crystal; symmetry; case; experiment; method; remark; result
R-niobium(V) oxide; -; temperature: 80; -; Boltzmann equation in r²SCAN; -; "mean lattice thermal conductivity at 80 K by the Boltzmann equation in r2SCAN 57.70 W/(m K); lattice thermal conductivity in its worst direction at 80 K by the Boltzmann equation in r2SCAN 46.18 W/(m K); ratio of the best direction's lattice thermal conductivity to the worst's at 80 K by the Boltzmann equation in r2SCAN 1.47; mean width of the phonons, as a share of their frequency, at 80 K by the Boltzmann equation in r2SCAN 0.33 %; share of the lattice thermal conductivity that is tunnelling between modes at 80 K by the Boltzmann equation in r2SCAN 0.05 %"
Tl6TeS2; #157; -; -; vdW-DF-cx; -; magnetic moment 0.00 μB per atom
spinel manganese gallate; -; -; -; Boltzmann equation in r²SCAN+U; without scattering by spins; "ratio of the best direction's lattice thermal conductivity to the worst's at 300 K by the Boltzmann equation in r2SCAN+U 1.00; lattice thermal conductivity in its worst direction at 300 K by the Boltzmann equation in r2SCAN+U 16.05 W/(m K); mean lattice thermal conductivity in r2SCAN+U at 300 K 16.0 W/(m K)"
Ca2NbO4; #55; -; -; DFT-r2SCAN; -; magnetic moment 0.00 μB per atom
SnTe (tin(II) telluride); #160; -; SnTe (Fm-3m): linear thermal expansion coefficient 21.3 10⁻⁶/K (298 K); r²SCAN+rVV10; -; "mean linear thermal expansion at 300 K in the full quasi-harmonic approximation by r2SCAN 10.0 10⁻⁶/K; share of the positive part of the expansion at 300 K that modes with a negative Grüneisen parameter cancel, by r2SCAN 27 %"
(20-1)-oriented Ni3Sn4 surface; #12; treated as non-magnetic; -; DFT-r2SCAN; -; surface energy 1.04 J/m²
GdZnGe; #194; -; -; DFT-r2SCAN; -; volume 20.6 Å³ per atom
MgZnGe2As4; #82; -; -; r²SCAN+rVV10; -; formation energy -0.27 eV per atom
V2SnC MAX phase; -; -; -; DFT-r2SCAN; -; magnetic moment 0.00 μB per atom
GdMoO5; #14; -; -; DFT-r2SCAN; -; formation energy -2.60 eV per atom
Fe7Ti5O18; #1; -; -; DFT-HSE06; -; "highest vibration at Γ, without the longitudinal shift, in HSE06 728 cm⁻¹; strength of the strongest infrared line in HSE06 2796 km/mol per formula unit; strength per volume of all the infrared lines in HSE06 120.49 km/mol per Å³; share of the strongest infrared line in the strength of all, in HSE06 7 %"
PbPr2O2; #139; -; -; r²SCAN, with independent particles; -; "film's extinction coefficient k at 365 nm 1.42; film's refractive index n at 365 nm 2.91"
CaTa2N4; Cmcm; -; -; DFT-r2SCAN; -; volume 11.9 Å³ per atom
MoB3 (molybdenum triboride); #166; -; -; DFT-r2SCAN; -; magnetic moment 0.00 μB per atom
Gd2SiO5; P21/c; -; -; DFT-r2SCAN; -; lowest optical vibration at Γ 68 cm⁻¹
Cu2ZnGeTe4; I-42m; -; -; DFT-r2SCAN; -; "root-mean-square Fermi velocity 2.83 10⁵ m/s; plasma frequency along a 0.54 eV; plasma frequency along b 0.54 eV; plasma frequency along c 0.49 eV"
Sm2Sn2O7 (samarium stannate); #227; -; -; HSE06, with a core hole; -; range of the O 1s binding energies over the sites in HSE06 0.09 eV
orthorhombic LaGaO3; Pnma; -; density 7.208 g/cm³ (perovskite, from unit-cell volume); DFT-r2SCAN; -; "density 7.21 g/cm³; energy above competing phases -16 meV/atom; cohesive energy 6.02 eV/atom"
V; Im-3m; -; volume 13.83 Å³/atom (diffraction); r²SCAN+rVV10; -; volume 13.2 Å³ per atom
CsAgNpS3; #63; -; -; Boltzmann equation in r²SCAN+rVV10; without scattering by spins; "ratio of the best direction's lattice thermal conductivity to the worst's at 300 K by the Boltzmann equation in r2SCAN 3.89; lattice thermal conductivity in its worst direction at 300 K by the Boltzmann equation in r2SCAN 1.01 W/(m K); mean lattice thermal conductivity in r2SCAN with dispersion forces at 300 K 2.57 W/(m K)"
Sc2WO6; #136; -; -; DFT-r2SCAN; -; "density 5.82 g/cm³; energy above competing phases 9 meV/atom; cohesive energy 6.87 eV/atom"
InGa2P3; #44; -; -; r²SCAN+rVV10; -; "change of the mean refractive index with pressure -11.89 10⁻³ per GPa; largest stress-optic coefficient 21.45 per TPa; largest acousto-optic figure of merit for longitudinal sound 24.67 10⁻¹⁵ s³/kg; largest Brillouin figure n⁷p²/ρv 155 10⁻⁹ m² s/kg"
HfZr; #187; -; -; the bands' velocities (r²SCAN, with PBEsol's spin-orbit correction); -; plasma energy in r2SCAN 3.83 eV
Nb2SnB; #194; -; -; the Boltzmann equation for a metal (on r²SCAN's electron-phonon coupling, with PBEsol's spin-orbit correction); -; "mean free path of electrons at 300 K in r2SCAN, with any correction for spin-orbit coupling 7.1 nm; phonon-limited resistivity at 300 K in r2SCAN, with any correction for spin-orbit coupling 22.36 μΩ cm; resistivity at 300 K of a square wire 8 nm wide in r2SCAN, with any correction for spin-orbit coupling 32.2 μΩ cm; Drude lifetime of the electrons at 300 K 10.1 fs; ratio of the highest to the lowest resistivity by direction in r2SCAN, with any correction for spin-orbit coupling 1.50; phonon-limited resistivity at 300 K along the best direction in r2SCAN, with any correction for spin-orbit coupling 19.89 μΩ cm"